DFT results

compound & symmetry & case & measured & theory & remark & atomic volume [Å3/atom] \\
\hline
CdSnSTe & P1 & - & - & PBEsol & - & 25.0 \\
Hg$_3$SnPb$_2$As$_3$Sb$_3$ & Cm & - & - & HSE06 & - & 32.6 \\
V$_{11}$Cu & Immm & - & - & PBEsol & - & 12.8 \\
C$_7$H$_5$F$_2$NO & P2$_1$ & 2 GPa & C7H5F2NO (P21) at ambient pressure: volume = 10.34 Å³/atom (123 K, diffraction) & r²SCAN+D3(BJ)-ATM & - & 8.8 \\
Hf$_{10}$PdPt & C2/m & - & - & r2SCAN & - & 20.7 \\
ZnRhTe & F-43m & (110) plane strained biaxially by +1.2% & - & PBEsol & - & 19.0 \\
Ba$_2$ZnSeO$_6$ & R-3m & - & - & r2SCAN & - & 13.2 \\
Mg4Sn2S3Se3 & Cm & - & - & PBEsol & - & 21.1 \\
Hg$_3$Be$_5$S$_7$Se & P3m1 & (10-10) plane strained biaxially by +0.8% & - & HSE06 & - & 18.7 \\
epsilon-CoSi & - & under uniaxial strain of +1% in the [111] direction & - & MACE-MPA-0 (machine-learned potential) & - & 10.8 \\
Cd$_6$HgS$_3$Te$_4$ & R3m & - & - & PBEsol & - & 30.0 \\
HfV$_2$CrC$_4$ & R3m & - & - & PBEsol & - & 9.4 \\
YGa3 & Pm-3m & -3% biaxial strain in the (001) plane & - & LDA & - & 17.3 \\
Ag2HgSnSe3Te & Cm & - & - & PBEsol & - & 28.7 \\
barium platinate & P6$_{3}$/mmc & - & - & LDA+SOC & - & 14.5 \\
Ca$_4$Co$_3$Ir$_3$Pb$_2$ & R-3m & - & - & PBEsol & - & 18.7 \\
La$_2$Zr$_2$S$_7$ & Fd-3m & - & - & SevenNet-0 (machine-learned potential) & - & 25.0 \\
Hf4AuGeC2 & P-6m2 & +3% biaxial strain in the (0001) plane & - & PBEsol & - & 16.4 \\
BeCu$_2$SiSe$_4$ & Fmm2 & - & - & BEEF-vdW & - & 20.6 \\
SnGe5Se5Te & P2/m & at 3 GPa & - & PBEsol & - & 22.0 \\
Y2Ag5Si2 & P4/mmm & - & - & PBEsol & - & 18.7 \\
Mo$_2$ReSSe$_5$ & Cm & 2 GPa & - & r²SCAN+D3(BJ) & - & 19.1 \\
MgZnSi$_2$P$_4$O$_{16}$ & C2/m & - & - & SevenNet-0 (machine-learned potential) & - & 10.5 \\
MnAuPd & I4mm & - & - & PBEsol & not the ground state & 15.2 \\
Tl2RuCl2Br4 & C2/m & - & - & MACE-MPA-0 (machine-learned potential) & - & 32.1 \\
Ni2CuSn & Fm-3m & - & volume = 13.05 Å³/atom (diffraction) & PET-OMat-S (machine-learned potential) & - & 13.3 \\
ordered PtSe$_{0.125}$S$_{0.875}$ & P1 & under uniaxial strain of -1.6% in the [010] direction & - & r2SCAN & - & 17.4 \\
Pd$_2$CuSn$_4$ & C2/m & - & - & PBEsol & - & 20.3 \\
Ga$_7$N$_2$P$_2$As$_3$ & Cm & - & - & r2SCAN & - & 18.2 \\
V$_4$W & R-3m & 3 GPa & - & r2SCAN & - & 13.6 \\
HfGa2-type TiAl$_2$ & - & (001) plane strained biaxially by +1.5% & unstrained TiAl2 (Cmmm): volume = 16.09 Å³/atom (diffraction) & PET-OMAD-S (machine-learned potential) & - & 15.9 \\
Ta$_2$WCo$_5$ & Pmmm & 8 GPa & - & EAM (force field) & doubtful: it relaxed to a cell whose proportions differ from the given one's by over 8% & 12.6 \\